Sc<sub>3</sub>ZrC<sub>2</sub>N<sub>2</sub> (P4/mmm) | r2SCAN | cell volume per atom: 12.2 Å3/atom
CaCdTi₂O₆ (Pm) | r2SCANh | cell volume per atom: 11.0 Å3/atom
Ni<sub>2</sub>B (Fm-3m) | r2SCAN | cell volume per atom: 9.3 Å3/atom [measured: Ni2B (I4/mcm): volume 8.82 Å³/atom (diffraction)]
Sc<sub>4</sub>As<sub>2</sub>Se<sub>3</sub> (C2/m), no spin | r2SCAN | cell volume per atom: 22.7 Å3/atom
Zn<sub>4</sub>Hf<sub>3</sub>O<sub>10</sub> (Pmn2<sub>1</sub>) | r2SCAN | cell volume per atom: 12.2 Å3/atom
BeGeN2 (I-42d) | r2SCAN | cell volume per atom: 9.2 Å3/atom
TlCu<sub>3</sub>In<sub>6</sub>SiTe<sub>13</sub> (P1) | r2SCAN+rVV10 | cell volume per atom: 32.9 Å3/atom
KSnSb (P6<sub>3</sub>mc) | r2SCAN | cell volume per atom: 36.8 Å3/atom [measured: volume 35.89 Å³/atom (diffraction)]
VO<sub>2</sub>F (Pbam) | r2SCAN+U | cell volume per atom: 13.6 Å3/atom
LaNi<sub>2</sub>Si<sub>2</sub> (I4/mmm) | r2SCAN | cell volume per atom: 16.3 Å3/atom
Mn₄NiMgSr₂O₁₂ (C2/m, monoclinic) | r2SCAN | cell volume per atom: 12.6 Å3/atom
ZrNbAl<sub>6</sub> (P4/mmm) | r2SCAN | cell volume per atom: 16.6 Å3/atom
Ba<sub>3</sub>WC<sub>3</sub> (P6<sub>3</sub>) | r2SCAN | cell volume per atom: 27.0 Å3/atom
Zr<sub>6</sub>Re<sub>2</sub>Os (Cmcm) | r2SCAN | cell volume per atom: 19.6 Å3/atom
delafossite CuCoO<sub>2</sub> | r2SCAN | cell volume per atom: 9.8 Å3/atom [measured: volume 10.05 Å³/atom (diffraction)]
Hg2WO4 (P21/c) | HSE06 | cell volume per atom: 17.7 Å3/atom
YMg<sub>3</sub>Sb<sub>5</sub>Se<sub>6</sub>S<sub>6</sub> (Cm) | r2SCANh | cell volume per atom: 26.7 Å3/atom
KIn5Te6 (P-3m1) | r2SCAN+rVV10 | cell volume per atom: 30.9 Å3/atom
PbPtSe3 (Pnma) | r2SCAN+rVV10 | cell volume per atom: 23.4 Å3/atom
Sc<sub>2</sub>WO<sub>6</sub> (P2/c) | r2SCANh | cell volume per atom: 11.2 Å3/atom
KTeOF<sub>3</sub> (P2<sub>1</sub>) | r2SCAN | cell volume per atom: 19.2 Å3/atom [measured: volume 20.70 Å³/atom (diffraction)]
Be<sub>5</sub>O<sub>2</sub>N<sub>2</sub> (P6<sub>3</sub>/mmc) | r2SCAN | cell volume per atom: 6.9 Å3/atom
Sc2AsSe (R-3m) | r2SCAN | cell volume per atom: 20.5 Å3/atom
InSbTeSe<sub>2</sub> (R3m) | r2SCAN | cell volume per atom: 29.0 Å3/atom
AcGaO<sub>3</sub> (R-3c) | r2SCANh | cell volume per atom: 12.2 Å3/atom
Zn<sub>6</sub>Ge<sub>5</sub>SiAs<sub>12</sub> (I-4) | r2SCAN | cell volume per atom: 22.4 Å3/atom
BaIr<sub>2</sub>Be<sub>2</sub> (Fddd) | r2SCAN | cell volume per atom: 17.8 Å3/atom
CaZn (Pm-3m) | PBEsol | cell volume per atom: 23.6 Å3/atom
KBaInWO<sub>6</sub> (F-43m) | r2SCAN | cell volume per atom: 13.6 Å3/atom
Ta (P6/mmm) | r2SCAN | cell volume per atom: 18.6 Å3/atom [measured: Ta (P-421m): volume 18.34 Å³/atom (diffraction)]
Ba<sub>2</sub>YGa (Cmcm) | r2SCAN | cell volume per atom: 44.6 Å3/atom
Zr<sub>5</sub>Al<sub>2</sub>SiN (C2/m) | r2SCAN | cell volume per atom: 17.9 Å3/atom